Calculated properties

DFT-r2SCAN predicts that Sn₂Ge₅Te₇ [R-3m] (uniaxial [0001] strain of +2%, laterally clamped) has an average nearest-neighbor distance of 3.042 angstrom, a shortest Ge nearest-neighbour distance of 3.015 angstrom and a distance from germanium to the furthest atom in its first coordination sphere of 3.025 angstrom.
PET-OMat-S (machine-learned potential) gives Co₃Sn₂S₂ [R-3m] a volume of 15.8 Å^3/atom. As measured, it has a volume of 15.54 Å³/atom (diffraction).
r²SCAN50 predicts that C40 CrSi2 [P6222] has a computed Eg (direct) of 4.335 eV. Experimentally, CrSi2 (P6222) has a smallest direct gap of 0.67 eV (optical absorption).
DFT-r2SCAN gives HfVO₄ [C2/m] a ΔEf of -3.24 eV per atom.
MACE-MPA-0 (machine-learned potential) predicts that CoCu₅ [P2/m] (using the AlCu₅ cell parameters) has an arithmetic mean of the Voigt and Reuss shear moduli of 39.75 GPa, an E_VRH of 106.0 GPa, a Poisson's ratio from the Hill-averaged bulk and shear moduli of 0.334, a vL (polycrystal) of 4.350 km s⁻¹, a polycrystalline transverse sound velocity of 2.173 km s⁻¹ and a Debye temperature from elastic constants of 313.7 K.
DFT-HSE06 gives Zr₅AlC₂ [P-6m2] an electronic DOS in a window of about ±0.2 eV centered on the Fermi energy of 0.258 states/eV per atom.
DFT-PBEsol predicts that LaBrClI [P-1] has a volume of 30.8 Å^3/atom.
rVV10 gives C₃H₂F₆O₄S₂ [P2₁] (at 1 GPa) a computed Eg (direct) of 5.261 eV.